Computed values

Q: What does the RPA on the volume (on r2SCAN's orbitals) give for orthorhombic LiAg3O2 (space group Ibam)?
A: The volume by the RPA is 14.05 Å³ per atom.
In experiments on LiAg3O2 (Ibam), the volume is 14.10 Å³/atom (diffraction).

Q: What does the RPA on the volume (on PBEsol's orbitals) give for monoclinic NaAsS2 (space group P21/c)?
A: The volume by the RPA is 23.04 Å³ per atom.
When it is measured, the volume is 23.00 Å³/atom (diffraction).

Task: estimate the the RPA on the volume (on r2SCAN's orbitals) result for minyulite (KAl2(PO4)2F·4H2O).
Answer: volume by the RPA 9.69 Å³ per atom
When it is measured, the volume is 9.66 Å³/atom (diffraction).

Task: estimate the the RPA on the volume (on r2SCAN's orbitals) result for cubic Ni (space group Fm-3m).
Answer: volume by the RPA 10.93 Å³ per atom
In the lab, it shows a volume of 10.94 Å³/atom (293 K, diffraction).

Task: estimate the the RPA on the volume (on r2SCAN's orbitals) result for triclinic Hf2MoO6 (space group P-1).
Answer: volume by the RPA 11.07 Å³ per atom

Q: What does the RPA on the volume (on r2SCAN's orbitals) give for orthorhombic TiTa2B4 (space group Immm)?
A: The volume by the RPA is 10.06 Å³ per atom.

Task: estimate the the RPA on the volume (on PBEsol's orbitals) result for NaNbO2 (space group P63/mmc).
Answer: volume by the RPA 10.88 Å³ per atom
In experiments on NaNbO2 (P63/mmc), the volume is 11.01 Å³/atom (diffraction).

Q: What does the RPA on the volume (on r2SCAN's orbitals) give for tetragonal V2Ni9Cu (space group P4/mmm)?
A: The volume by the RPA is 11.24 Å³ per atom.